## cubic scandium(III) nitride [Fm-3m, no. 225]
r2SCAN results
mean atomic volume: 11.5 A^3/atom
expt.: volume 11.39 Å³/atom (diffraction)